AlB2N3 (P-6m2) was studied in r2SCAN+D4, where its cell volume per atom equals 11.0 Å^3/atom. Within DFT-PBEsol, Bi2Ga2CaBa (P2/m) is found to have a cell volume per atom of 30.3 Å^3/atom. Within PBE+D3(BJ), β-InSe (P63/mmc) (-4.5% biaxial strain in the (0001) plane) is found to have a cell volume per atom of 27.7 Å^3/atom. Within DFT-PBEsol, Ga3CaSr2Si3H3 (R3) is found to have a cell volume per atom of 17.5 Å^3/atom. Within DFT (LDA), protoenstatite (MgSiO3) (-2.4% biaxial strain in the (001) plane) is found to have a cell volume per atom of 10.1 Å^3/atom. In the lab, unstrained MgSiO3 (Pbcn) shows a volume of 10.75 Å³/atom (diffraction). Sn6Cu2Pd3Co (P-3m1) was studied in CHGNet 0.3.0 (machine-learned potential), where its cell volume per atom equals 19.6 Å^3/atom. Within DFT (r2SCAN), GeSiCSn (P3m1) is found to have a cell volume per atom of 18.5 Å^3/atom. Within EAM (force field), AlCo3 (Immm) is found to have a cell volume per atom of 12.0 Å^3/atom. Within PET-OMat-S (machine-learned potential), CdPbO2 (P4/mmm) is found to have a cell volume per atom of 16.0 Å^3/atom. rock-salt HfN (Fm-3m) was studied in PET-OMat-S (machine-learned potential), where its cell volume per atom equals 11.6 Å^3/atom. Experimentally, it has a volume of 11.53 Å³/atom (diffraction). 1T-SnSe2 (P-3m1) (+1% uniaxial strain along [11-20]) was studied in DFT (LDA), where its cell volume per atom equals 24.6 Å^3/atom. As measured, unstrained SnSe2 (P-3m1) has a volume of 25.74 Å³/atom (diffraction). BN (P63/mmc) (-1% biaxial strain in the (0001) plane) was studied in r2SCAN+rVV10, where its cell volume per atom equals 8.7 Å^3/atom. Experimentally, unstrained BN (P63/mmc) has a volume of 9.04 Å³/atom (diffraction). Within PET-OMat-S (machine-learned potential), Si4C3Ge (Amm2) (+2% uniaxial strain along [001]) is found to have a cell volume per atom of 13.0 Å^3/atom. BaCaZr2O6 (Amm2) was studied in SevenNet-0 (machine-learned potential), where its cell volume per atom equals 14.9 Å^3/atom. GeSb2Te4 (I-4m2) was studied in DFT (r2SCAN), where its cell volume per atom equals 31.8 Å^3/atom. MoZrNa2O6 (R3) was studied in DFT-PBEsol, where its cell volume per atom equals 12.1 Å^3/atom.